| Crystal | Symmetry | Case | expt. | Functional | Remark | Result |
|---|---|---|---|---|---|---|
| CaTl2O4 | Cmcm, #63 | substitutional magnesium impurity at the calcium site, 1 in 6 | - | mBEEF | doubtful: it includes the strain energy of another functional's geometry | substitution energy 1.97 eV |
| BaSr2Pd | Cmcm | (001) surface, 20.7 Å film | - | r2SCAN | - | surface energy 0.35 J/m2 |
| hexagonal close-packed aluminum | - | substitutional platinum, 1 in 36 | - | r2SCAN | - | substitution energy -1.82 eV |
| HgMnF6 | R-3, #148 | neutral hydrogen in an interstitial position, 32-atom cell, from the pure elements | - | MS-PBEl | doubtful: it includes the strain energy of another functional's geometry | defect formation energy -0.07 eV |
| 1T-niobium diselenide | P-3m1, #164 | - | NbSe2 (P-6m2): volume = 21.56 Å³/atom (diffraction) | r²SCAN+D3(BJ) | - | volume 21.9 Å³/atom |
| RhCo2Ni2Al5 | P4/mmm | - | - | PBEsol+SOC | - | net moment 0.00 μB/atom |
| Ti2CF2 | P-3m1, #164 | neutral carbon monovacancy, 35-atom cell, from the pure elements | - | r²SCAN+D3(BJ) | - | defect formation energy 3.45 eV |
| Mg5VO6 | C2/m | (010) surface, 13.4 Å film | - | r²SCAN+D3(BJ)-ATM | - | largest spin moment on one atom 2.373 μB |
| PtTeCl2 | P-1, #2 | - | - | rev-vdW-DF2 | doubtful: it includes the strain energy of another functional's geometry | energy of formation -0.52 eV/atom |
| AgZnGaS3 | Cm, #8 | - | - | HSE06 | - | computed band gap 1.88 eV |
| Hf2Fe2Zn | P4/mbm, #127 | substitutional cobalt impurity at the iron site, 1 in 12 | - | PBEsol | doubtful | net spin moment of the cell 0.592 μB |
| InGeTe3 | R-3, #148 | ultrathin sheet, 2 layers | - | SCAN | - | electron affinity 4.43 eV |
| InGaAl3P5 | Cm, #8 | neutral indium interstitial, 30-atom cell, from the pure elements | - | r2SCAN | - | defect formation energy 4.85 eV |
| Ni3Cu2Ga | P-3m1, #164 | (11-20) surface, 7.9 Å film | - | v2-sregTM | - | computed band gap 0.00 eV |
| TlAsS2 | P-1, #2 | ultrathin sheet, 1 layer | - | rev-vdW-DF2 | - | hole mass (harmonic mean over directions) 1.819 m_e |
| TiN3Cl3 | P-1, #2 | neutral titanium monovacancy, 28-atom cell | - | r²SCAN+D3(BJ) | - | net spin moment of the cell 2 μB; largest spin moment on one atom 0.385 μB |
| ordered CdSe0.5Te0.5 | P4/nmm, #129 | (100) surface, 6.2 Å film | - | PET-MAD-S 1.6 (machine-learned potential) | - | surface energy 0.53 J/m2 |
| RuPtO4 | I41md, #109 | neutral ruthenium monovacancy, 24-atom cell, from the pure elements | - | PBEsol | - | defect formation energy 4.33 eV |
| La2AgGa10 | C2/m, #12 | - | - | MS1 | - | density of states within about 0.4 eV of the Fermi level 0.293 states/eV per atom |
| MnCoZn2 | I4/mmm, #139 | - | - | PBEsol+SOC | - | net moment 1.14 μB/atom |
| ZrTiFe2H2 | C2/m, #12 | - | - | PBEsol | - | volume 10.0 Å³/atom |
| Sr2ZrTaO6 | Fm-3m, #225 | - | - | MACE-MPA-0 (machine-learned potential) | - | volume 14.0 Å³/atom |
| IrPt2 | P-3m1, #164 | substitutional iron impurity at the iridium site, 1 in 9 | - | LDA | - | density of states within about 0.4 eV of the Fermi level 1.355 states/eV per atom; spin polarisation near the Fermi level 1.68 %; net spin moment of the cell 4.075 μB; largest spin moment on one atom 2.867 μB |
| Al4N2PAs | P3m1, #156 | (11-20) surface, 7.0 Å film | - | PBEsol | - | electron affinity 3.72 eV |